Calculated properties

| Formula | Symmetry | Case | observed | Method | Remark | Result |
|---|---|---|---|---|---|---|
| β-silicon nitride | P63/m, hexagonal | substitutional niobium impurity at the silicon site (Nb_Si), 4.17% Nb substitution | - | r2SCANh | doubtful: differences from other cells or methods may come from unequal k-meshes, smearings or other settings | largest on-site spin moment 0.469 μ_B |
| Co1 Cu2 Ni1(11-20) slab | P-6m2, hexagonal | d_slab = 6.2 Å | - | DFT (PBEsol) | - | net magnetic moment μ 0.53 μ_B/atom |
| Ga1 Nb4 Sb2 | I4/mcm, tetragonal | - | - | DFT (PBEsol) | - | min. optical phonon freq. at Γ (imag. as negative) 79.90 1/cm |
| BaMgBiF | P4/nmm | Fe substituting for Mg, 1 in 8 | undoped BaMgBiF (LaOAgS-type (1111) tetragonal, P4/nmm): band gap = 0.9 eV (powder, diffuse reflectance) | DD-r2SCANH | - | computed maximum bandgap in the neighbourhood of the Fermi energy 1.474 eV; computed HOMO-LUMO gap 1.474 eV; total magnetic moment per cell 4 μ_B; largest on-site spin moment 3.444 μ_B |
| P10 Si7 Sr1 | P1, triclinic | substitutional tellurium impurity at the phosphorus site (Te_P) (site 10 of 10), 10% Te substitution | - | r2SCAN meta-GGA | - | lattice parameter a 6.179 Å; b-axis length 8.339 Å; c-axis length 8.293 Å; average distance from the dopant site to its 3 nearest neighbors 2.620 Å; per-atom volume change ΔV/V0 3.706 % |
| Pd1 Rh2(0001) slab | P-3m1, trigonal | d_slab = 19.8 Å | - | DFT (PBEsol) | - | work function φ 5.42 eV |
| Au3 Ca1 Y2(101) slab | P4/mmm, tetragonal | d_slab = 10.1 Å | - | r2SCAN meta-GGA | - | surface formation energy 1.18 J/m² |
| AsTeS2 | P1 | - | - | SCAN+rVV10 | doubtful: it includes the strain energy of another functional's geometry | E_form -0.09 eV atom⁻¹ |
| HfTaSe2Te2 | Cm | - | - | rVV10 | - | E_form -0.72 eV atom⁻¹ |
| Au1 Cu1 Si2 Y1(100) slab | I-4m2, tetragonal | d_slab = 12.1 Å | - | PET-OMAD-S (machine-learned potential) | - | surface formation energy 1.44 J/m² |
| WPd12 | Im-3 | - | - | EAM (force field) | - | arithmetic mean of the Voigt and Reuss shear moduli 41.33 GPa; E_VRH 115.3 GPa; stiffness matrix element C11 270.6 GPa; stiffness matrix element C12 137.7 GPa; stiffness matrix element C44 29.78 GPa; Poisson's ratio (Hill) 0.394 |
| La3 Ni1 Pd2 Sn3 | P31m, trigonal | substitutional gallium impurity at the tin site (Ga_Sn), 1 out of 9 | - | r2SCAN meta-GGA | - | density of states N(E) averaged over approximately EF ± 0.4 eV 0.363 states/eV per atom |
| Be1 Cd1 S4 Zn2 | R3m, rhombohedral | substitutional phosphorus impurity at the sulfur site (P_S) (next to 1 Be and 3 Zn), 1 out of 16 | - | r2SCAN+rVV10 | doubtful: the moment doesn't fit the electron count, so bands are partly filled on this k-mesh | total magnetic moment per cell 0.665 μ_B; largest on-site spin moment 0.158 μ_B |
| In3 P2 Sb1 | I-4m2, tetragonal | - | - | DFT (PBEsol) | - | highest zone-center phonon frequency of the computed cell 310.6 1/cm |
| La2 Ni3 P4 | P-4m2, tetragonal | substitutional cobalt impurity at the nickel site (Co_Ni) (site 3 of 3), 1 out of 12 | - | DFT-LDA | doubtful: it includes the strain energy of another functional's geometry | energy of substitution 0.25 eV |
| Br1 Cl2 Cs1 Pb1 | P4/mbm, tetragonal | - | Br1 Cl2 Cs1 Pb1 (alloy, Pnma): band gap = 2.88 eV | N12-SX | - | computed smallest valence-to-conduction band gap at the same k-point 2.910 eV |
| Hf1 Se5 | Cmcm, orthorhombic | ultrathin sheet, number of layers: 2 | - | rev-vdW-DF2 | doubtful | energy of cleavage 0.26 J/m² |
| S3 Sn2 Te1 | - | neutral tin-site vacancy (V_Sn) (next to 5 S and 1 Te) in a sheet, pure-element reservoirs, 36-atom supercell | - | DFT-LDA | doubtful: it includes the strain energy of another functional's geometry | ΔEf 2.02 eV |
| C3 Cu2 S3 | P-1, triclinic | substitutional ruthenium impurity at the copper site (Ru_Cu) (site 2 of 3), 12.5% Ru substitution | - | DFT (PBEsol) | - | density of states N(E) averaged over approximately EF ± 0.4 eV 0.304 states/eV per atom |
| α-cristobalite beryllium fluoride(001) slab | P41212, tetragonal | d_slab = 6.6 Å | - | HSE06 hybrid DFT | - | computed smallest valence-to-conduction band gap at the same k-point 9.115 eV |
| N4 Nb1 Ta2 V1 | Pmm2, orthorhombic | neutral niobium antisite on the vanadium site (Nb_V), 32-site supercell | - | r2SCAN-L | - | density of states N(E) averaged over approximately EF ± 0.4 eV 0.112 states/eV per atom |
| Cu4 Hf3 Si4 | C2/m, monoclinic | neutral silicon-site vacancy (V_Si) (9-fold site), 33-site supercell | - | HSE06 hybrid DFT | - | density of states N(E) averaged over approximately EF ± 0.4 eV 0.298 states/eV per atom |
| Cd3 Mg1 Se1 Te3 | Amm2, orthorhombic | substitutional antimony impurity at the selenium site (Sb_Se), 1 out of 4 | - | PET-OMAD-S (machine-learned potential) | - | energy of substitution 1.56 eV |
| P2 Pt2 Sr1 Y1 | P-3m1, trigonal | neutral platinum antisite on the yttrium site (Pt_Y), 24-site supercell | - | HSE06 hybrid DFT | - | density of states N(E) averaged over approximately EF ± 0.4 eV 0.262 states/eV per atom |